Computed values

r²SCAN on a learned potential's paths gives Si migration by the interstitial mechanism in C40 TaSi2 in P6422 (path: the easiest) a migration barrier of 0.52 eV.
r2SCAN predicts that the (100) type-I clathrate Si surface in #223 (terminated by 6 Si, with 2 Si beneath, from the bulk band edges) has an electron affinity of 4.19 eV. As measured, Si (Fd-3m) has an electron affinity of 3.83 eV ((100) face, angle-resolved UPS).
r²SCAN+rVV10 predicts that monoclinic AsP in #12 has an exfoliation energy of 26.5 meV/Å², an exfoliation energy of 105 meV/atom, a layer ionisation energy of 5.08 eV, a layer electron affinity of 4.00 eV and a layer thickness between outermost nuclei of 2.35 Å.
r2SCAN gives the (101) tetragonal Mg surface in #139 (Mg-terminated, with Mg beneath) a surface energy of 0.66 J/m2. In the lab, Mg (P63/mmc) shows a mean surface energy of 0.79 J/m².